Task: estimate the PBE+D3(BJ) result for tetragonal In2AsN (P-4m2) (-3% (001) biaxial strain).
Answer: density of electronic states g(E) within roughly 0.2 eV on either side of the Fermi level 0.204 states/eV per atom and average band velocity magnitude at E_F 3.172 10⁵ m/s

Task: estimate the rVV10 result for trigonal InHgB2C2 (P-3m1).
Answer: lattice parameter a 2.832 Å, cell parameter along the c axis 11.48 Å, crystal density 7.520 g cm⁻³ and mean NN distance 2.034 Å

Q: What does DFT (PBEsol) give for monoclinic ordered PtGe0.25Si0.75 (Pm) (under uniaxial strain of -1% in the [100] direction)?
A: The mean atomic volume is 15.2 Å³/atom.

Task: estimate the DFT (PBE) result for trigonal ordered CdS0.75Se0.25 (P3m1) (-1% (0001) biaxial strain) (remark: doubtful).
Answer: ε_∞ (isotropic average) 6.611 and static refractive index n(0) averaged over directions 2.571
Experimentally, CdS0.75Se0.25 (alloy, P63mc) has a refractive index of 2.32 (film, transmission).